Computed values

| Formula | Space group | System | Method | Remark | Result | experiment |
|---|---|---|---|---|---|---|
| Li₂InPb | Fm3̄m | +3% biaxial strain in the (001) plane, other dimensions held | PBE | - | energy relative to the unstrained cell 7.934 meV/atom; mean in-plane stress, positive in tension 1.608 GPa | - |
| CrW | Cmmm | - | PBE | - | volume 14.1 Å³/atom | - |
| LiNiGaCl₆ | P3̄1c | - | r²SCAN | not the ground state | volume 19.2 Å³/atom | - |
| AgSbHf₂O₆ | R3 | - | TPSS | - | electron effective mass 1.18 m_e | - |
| ordered SnGeSe₀.₅S₀.₅ | P4mm | - | PBEsol | doubtful: it includes the strain energy of another functional's geometry | formation energy -0.07 eV/atom | - |
| HfTi₂N₃ | P3̄m1 | +0.8% biaxial strain in the (11-20) plane | PBEsol | - | lattice constant a 3.075 Å; lattice constant c 7.475 Å; density 8.637 g/cm³; mean distance to the nearest neighbour 2.146 Å; shortest distance from Hf to its first shell of neighbours 2.203 Å; longest distance from Hf to its first shell of neighbours 2.213 Å | - |
| α-PbO2-type SnO₂ | - | - | PET-OMat-S (machine-learned potential) | - | shear modulus (Hill average) 77.20 GPa; Young's modulus (Hill average) 200.6 GPa; Poisson's ratio (Hill average) 0.299; longitudinal speed of sound in a polycrystal 6.324 km/s; transverse speed of sound in a polycrystal 3.384 km/s; elastic Debye temperature 486.5 K | SnO2 (P42/mnm): Young's modulus 263 GPa (298 K), Poisson's ratio 0.29 (298 K), transverse speed of sound 3.809 km/s (single crystal, Voigt-Reuss-Hill average of ultrasonic elastic constants), Debye temperature 555 K (single crystal, from elastic constants, from ultrasonic elastic constants); SnO2 (cassiterite, P42/mnm): longitudinal speed of sound 6.95 km/s (mean value for mineral); SnO2 (rutile, P42/mnm): shear modulus 101.8 GPa |
| ordered Cd₀.₂₅Zn₀.₇₅Se | P3m1 | - | PBE+D3 | - | calculated smallest direct gap 0.921 eV | Cd0.25Zn0.75Se (alloy, F-43m): band gap 2.46 eV (film, 15 K, photoluminescence) |